DFT results

r2SCAN meta-GGA run on hexagonal SnCuTh (space group P6₃/mmc) (remark: the magnetic order is undecided) finished: magnetic moment = 0.13 μ_B/atom
HSE06+D3 run on tetragonal ThCaN₂ (space group I4₁/amd) finished: magnetic moment = 0.00 μ_B/atom
r2SCAN meta-GGA run on CaAl2Si2-type BaMg2As2 (space group P-3m1) finished: magnetic moment = 0.00 μ_B/atom
r2SCAN meta-GGA run on rhombohedral RuNiLa₂O₆ (space group R3̄) finished: magnetic moment = 0.00 μ_B/atom
r2SCAN meta-GGA run on tetragonal FeNb₄Ge (space group P4/mcc) finished: magnetic moment = 0.00 μ_B/atom
r2SCAN+rVV10 run on Rb2RaMgBr6 (space group Fm-3m) finished: magnetic moment = 0.00 μ_B/atom
r2SCAN+rVV10 run on cubic lead(II) telluride (space group Pm3̄m) finished: magnetic moment = 0.00 μ_B/atom
r2SCAN meta-GGA run on tetragonal Fe₄Ni₁₁S₁₆ (space group I4̄2m) finished: magnetic moment = 0.00 μ_B/atom
DFT (PBE) run on ZrNb2B4 (space group Immm) finished: magnetic moment = 0.00 μ_B/atom
r2SCAN meta-GGA run on tetragonal Fe₂MgCe₂ (space group P4/mbm) finished: magnetic moment = 0.37 μ_B/atom
DFT (PBE) run on tetragonal sodium rhenate(VII) (space group I4₁/a) finished: magnetic moment = 0.00 μ_B/atom
HSE06+D3 run on trigonal HfBaI₆ (space group P312) finished: magnetic moment = 0.00 μ_B/atom
r2SCAN meta-GGA run on rhombohedral CrAlO₃ (space group R3c) finished: magnetic moment = 0.60 μ_B/atom
DFT (PBE) run on Ba2CdAs2 (space group Cmc21) finished: magnetic moment = 0.00 μ_B/atom
r2SCAN+D4 run on 3R-WSe2 (space group R3m) finished: magnetic moment = 0.00 μ_B/atom
DFT (PBEsol) run on trigonal Au₃CsSe₂ (space group P3̄m1) finished: magnetic moment = 0.00 μ_B/atom
HSE06+D3 run on orthorhombic FeCl₂·2H₂O (space group Immm) finished: magnetic moment = 0.00 μ_B/atom; vs observed: FeH4(ClO)2 (C2/m): saturation moment per atom = 0.4722 μB (in a saturating field, 4 K, static-field magnetization)
DFT (PBE) run on hexagonal W₂TiB₆ (space group P6₃/mmc) finished: magnetic moment = 0.00 μ_B/atom
r2SCAN+rVV10 run on trigonal MnLiGeF₇ (space group P3) (remark: the magnetic order is undecided) finished: magnetic moment = 0.17 μ_B/atom
r2SCAN meta-GGA run on cubic Rh₂ThEuH₆ (space group Fm3̄m) finished: magnetic moment = 0.74 μ_B/atom
r2SCAN meta-GGA run on trigonal KP₃O₈ (space group P3̄) finished: magnetic moment = 0.00 μ_B/atom
r2SCAN meta-GGA run on orthorhombic Mo₂WBC (space group Cmcm) finished: magnetic moment = 0.00 μ_B/atom
r2SCAN meta-GGA run on cubic Os₄HfGd (space group F4̄3m) finished: magnetic moment = 1.12 μ_B/atom
r2SCAN meta-GGA run on cubic scandium dodecaboride finished: magnetic moment = 0.00 μ_B/atom
r2SCAN+rVV10 run on rhombohedral SnBa₃S₄ (space group R3m) finished: magnetic moment = 0.00 μ_B/atom
r2SCAN meta-GGA run on Rb2NaOsO6 (space group Imm2) finished: magnetic moment = 0.00 μ_B/atom
r2SCAN meta-GGA run on orthorhombic Fe₃MnB₂ (space group Fmm2) finished: magnetic moment = 1.61 μ_B/atom
r2SCAN meta-GGA run on Mo2Si2N5 (space group R3m) finished: magnetic moment = 0.00 μ_B/atom
DFT (PBE) run on Cs2Cr7As6 (space group C2/m) finished: magnetic moment = 0.00 μ_B/atom
r2SCAN meta-GGA run on tetragonal Be₃Ni₅ (space group P4/mmm) finished: magnetic moment = 0.06 μ_B/atom
r2SCAN meta-GGA run on monoclinic Mn₂Ca₃Na₅Se₁₀ (space group C2/m) (remark: the magnetic order is undecided) finished: magnetic moment = 0.26 μ_B/atom
r2SCAN+rVV10 run on CsCu2IBr2 (space group P21/m) finished: magnetic moment = 0.00 μ_B/atom